Computed values

When Ti<sub>3</sub>V<sub>3</sub>MoMn (#148) is calculated with r2SCAN, the computed band gap is 0.0 eV. We ran PBEsol+DMFT on Zr<sub>2</sub>PdSi<sub>2</sub> (#12) and found that its computed band gap is 0.0 eV. We ran TASK on AgCd<sub>2</sub>GaS<sub>4</sub> (#31) (-4.5% biaxial strain parallel to (001)) and found that its computed band gap is 2.3 eV. Experiment gives unstrained AgCd2GaS4 (Pmn21) a band gap of 2.28 eV (single crystal, 297 K, optical absorption edge). We ran SOGGA on C8H10N2O6 (P1) (-1.2% uniaxial strain along [100]) and found that its computed band gap is 2.6 eV. We ran HSE06 on CoMn (#164) and found that its computed band gap is 0.0 eV. We ran r2SCAN on Mn<sub>5</sub>Zn (#65) (remark: doubtful) and found that its computed band gap is 0.0 eV. We ran DD-PBE0 on Mg2SnSe4 (I-42m) and found that its computed band gap is 2.9 eV. When Se (R-3m) (at 1.5 GPa) is calculated with optB88-vdW, the computed band gap is 0.0 eV. Experiment gives Se (hexagonal, P3121) at ambient pressure a band gap of 1.74 eV (300 K, direct). When ordered Cd<sub>0.125</sub>Mg<sub>0.875</sub>S<sub>0.75</sub>Se<sub>0.25</sub> (#156) is calculated with AK13, the computed band gap is 4.0 eV. When C7H11NO4 (P21) is calculated with DD-r²SCANH, the computed band gap is 8.6 eV. When Ga<sub>3</sub>PAsSb (#156) (-2% uniaxial strain parallel to [0001]) is calculated with HSE06, the computed band gap is 0.4 eV. We ran PBEsol+DMFT on YRh<sub>2</sub>B<sub>2</sub>C (#139) and found that its computed band gap is 0.0 eV. When antifluorite potassium hexachlorostannate (-2% biaxial strain parallel to (001)) is calculated with HSE06@PBE, the computed band gap is 3.6 eV. When Ba<sub>2</sub>CoOsO<sub>6</sub> (#225) is calculated with r2SCAN (remark: not the ground state), the computed band gap is 0.0 eV. We ran r2SCAN on BaRhO<sub>6</sub>Cl (#149) (remark: doubtful: two programs disagree under PBEsol) and found that its computed band gap is 1.1 eV. We ran HSE06 on Mg<sub>2</sub>YSbO<sub>6</sub> (#146) (under +1.2% shear between [0001] and [1-100]) and found that its computed band gap is 5.4 eV.